DFT results

Within HSE06, ZrSc7Sb4 (space group I-42m) is found to have a D(E) averaged from about 0.4 eV below to about 0.4 eV above E_F of 0.582 states/eV per atom, a max. Γ phonon freq. (computed cell) of 289.5 cm^-1 and a ΔE_mix vs. P4/nmm Sc2Sb and P4/nmm Zr2Sb of -9.546 meV atom⁻¹.

Within r²SCAN+SOC, ordered Sn0.9Si0.1 (space group I-4) is found to have a D(E) averaged from about 0.4 eV below to about 0.4 eV above E_F of 0.043 states/eV per atom.

Within rVV10, Ag7CuS4 (space group Cm) is found to have a D(E) averaged from about 0.4 eV below to about 0.4 eV above E_F of 0.090 states/eV per atom and a max. Γ phonon freq. (computed cell) of 266.3 cm^-1.

Within MVS, ordered CoPt4Zn0.5Cd0.5 (space group I4/mmm) is found to have a D(E) averaged from about 0.4 eV below to about 0.4 eV above E_F of 0.647 states/eV per atom, a spin polarization ratio near the Fermi energy of -47.51 % and a maximum atom-resolved spin moment of 2.269 Bohr magnetons.

AsGa6N2P3 (space group P3m1) (+2% (0001) biaxial strain) was studied in HISS, where its D(E) averaged from about 0.4 eV below to about 0.4 eV above E_F equals 0.021 states/eV per atom, its strain energy equals 9.885 meV atom⁻¹ and its ⟨σ_∥⟩ (tension positive) equals 4.436 GPa.

InIr3Mg2Ru3Sn3 (space group Imm2) was studied in r2SCAN, where its D(E) averaged from about 0.4 eV below to about 0.4 eV above E_F equals 0.220 states/eV per atom, its max. Γ phonon freq. (computed cell) equals 299.8 cm^-1 and its ΔE_mix vs. F-43m MgRuIrSn and F-43m InRuIrSn equals -30.88 meV atom⁻¹.

Within PBEsol, Ga7N3Sb4 (space group R3) is found to have a D(E) averaged from about 0.4 eV below to about 0.4 eV above E_F of 0.188 states/eV per atom.

Mo4Ir3Rh (space group I4/mmm) was studied in r2SCAN, where its D(E) averaged from about 0.4 eV below to about 0.4 eV above E_F equals 0.564 states/eV per atom, its max. Γ phonon freq. (computed cell) equals 212.5 cm^-1 and its ΔE_mix vs. P4/mmm MoIr and P4/mmm MoRh equals -4.059 meV atom⁻¹.

Hf5Sc (space group P-62m) was studied in r2SCAN, where its D(E) averaged from about 0.4 eV below to about 0.4 eV above E_F equals 0.758 states/eV per atom and its max. Γ phonon freq. (computed cell) equals 214.2 cm^-1.

Within PBEsol, FeSnSi (space group I4/mmm) is found to have a D(E) averaged from about 0.4 eV below to about 0.4 eV above E_F of 0.566 states/eV per atom, a spin polarization ratio near the Fermi energy of 19.61 %, an arithmetic mean of the Voigt and Reuss shear moduli of 86.80 GPa, an E_Hill of 214.6 GPa, a max. Γ phonon freq. (computed cell) of 415.4 cm^-1 and a maximum atom-resolved spin moment of 0.252 Bohr magnetons.

CdSnBiSb (space group Cm) was studied in GAM, where its D(E) averaged from about 0.4 eV below to about 0.4 eV above E_F equals 0.414 states/eV per atom.

Re3S6Se2Sn (space group P3m1) was studied in rVV10, where its D(E) averaged from about 0.4 eV below to about 0.4 eV above E_F equals 0.624 states/eV per atom, its arithmetic mean of the Voigt and Reuss shear moduli equals 13.61 GPa, its E_Hill equals 37.49 GPa, its c11 equals 118.1 GPa, its c12 equals 99.31 GPa and its c13 equals 11.42 GPa.

AgCo2Ni3 (space group P4/mmm) was studied in r2SCAN, where its D(E) averaged from about 0.4 eV below to about 0.4 eV above E_F equals 0.909 states/eV per atom, its spin polarization ratio near the Fermi energy equals -71.70 %, its max. Γ phonon freq. (computed cell) equals 271.8 cm^-1 and its maximum atom-resolved spin moment equals 2.065 Bohr magnetons.

N6NbTa5 (space group Imm2) was studied in r2SCAN, where its D(E) averaged from about 0.4 eV below to about 0.4 eV above E_F equals 0.112 states/eV per atom.

Within r2SCAN, PbRh4Si3Y4 (space group I4mm) is found to have a D(E) averaged from about 0.4 eV below to about 0.4 eV above E_F of 0.663 states/eV per atom.

Pd4AuAl (space group P-1) was studied in PBEsol, where its D(E) averaged from about 0.4 eV below to about 0.4 eV above E_F equals 0.631 states/eV per atom and its max. Γ phonon freq. (computed cell) equals 240.1 cm^-1.

C2CoLu (space group Amm2) was studied in r²SCAN+rVV10, where its D(E) averaged from about 0.4 eV below to about 0.4 eV above E_F equals 0.389 states/eV per atom.

Within optB86b-vdW, CrB-type CoY is found to have a D(E) averaged from about 0.4 eV below to about 0.4 eV above E_F of 0.740 states/eV per atom, a spin polarization ratio near the Fermi energy of 4.40 % and a maximum atom-resolved spin moment of 0.785 Bohr magnetons.

Within r2SCAN, Pb3Rh2Sn (space group Pn-3m) (remark: doubtful) is found to have a D(E) averaged from about 0.4 eV below to about 0.4 eV above E_F of 0.491 states/eV per atom and a ΔE_mix vs. Fm-3m RhSn2 and Fm-3m RhPb2 of 24.36 meV atom⁻¹.

Within HSE06, Ga4Mn (space group Im-3m) (under 2 GPa pressure) is found to have a D(E) averaged from about 0.4 eV below to about 0.4 eV above E_F of 0.217 states/eV per atom, a max. Γ phonon freq. (computed cell) of 341.2 cm^-1 and a maximum atom-resolved spin moment of 2.855 Bohr magnetons. In experiments on Ga4Mn (Im-3m), the ordered moment is 0.8 μB (for Mn, at 1.5 K, by neutron powder diffraction, on a polycrystal).

Hf2TiN2 (space group C2/m) was studied in r²SCAN+D3(BJ)-ATM, where its D(E) averaged from about 0.4 eV below to about 0.4 eV above E_F equals 0.452 states/eV per atom.

Within r2SCAN, CaPt3Y2 (space group P4/mmm) is found to have a D(E) averaged from about 0.4 eV below to about 0.4 eV above E_F of 0.445 states/eV per atom and a max. Γ phonon freq. (computed cell) of 215.7 cm^-1.

Within AM05, Ag2AuMg3Pd6 (space group C2/m) is found to have a D(E) averaged from about 0.4 eV below to about 0.4 eV above E_F of 0.405 states/eV per atom.

Al3Au5CoZr3 (space group Imm2) was studied in HSEsol+SOC, where its D(E) averaged from about 0.4 eV below to about 0.4 eV above E_F equals 0.262 states/eV per atom.

Al3Cu2 (space group P-3m1) was studied in HSE06, where its D(E) averaged from about 0.4 eV below to about 0.4 eV above E_F equals 0.205 states/eV per atom and its max. Γ phonon freq. (computed cell) equals 351.8 cm^-1.

Within HSE06, BiScSe (space group P4/nmm) is found to have a D(E) averaged from about 0.4 eV below to about 0.4 eV above E_F of 0.389 states/eV per atom.

Within WC, Sr2Mg2PdPtSi4 (space group C222) is found to have a D(E) averaged from about 0.4 eV below to about 0.4 eV above E_F of 0.354 states/eV per atom.

Within r2SCAN, AgO4Se (space group P-1) (with the lattice vectors of AgSO4) is found to have a D(E) averaged from about 0.4 eV below to about 0.4 eV above E_F of 0.347 states/eV per atom.

Within HSE03, Pd5Sn7 (space group I4mm) is found to have a D(E) averaged from about 0.4 eV below to about 0.4 eV above E_F of 0.320 states/eV per atom.

LuGeS (space group P4/nmm) was studied in r2SCAN, where its D(E) averaged from about 0.4 eV below to about 0.4 eV above E_F equals 0.269 states/eV per atom.

ZrAu2Al (space group Immm) was studied in PBEsol, where its D(E) averaged from about 0.4 eV below to about 0.4 eV above E_F equals 0.350 states/eV per atom.

Within PBEsol, AuCa4Cu3Ga2 (space group Cm) is found to have a D(E) averaged from about 0.4 eV below to about 0.4 eV above E_F of 0.515 states/eV per atom, an arithmetic mean of the Voigt and Reuss shear moduli of 28.30 GPa, an E_Hill of 73.32 GPa, a max. Γ phonon freq. (computed cell) of 213.7 cm^-1, a ΔE_mix vs. Immm Ca2Cu2Ga and Immm Ca2Au2Ga of -7.663 meV atom⁻¹ and a VRH Poisson's ratio of 0.295.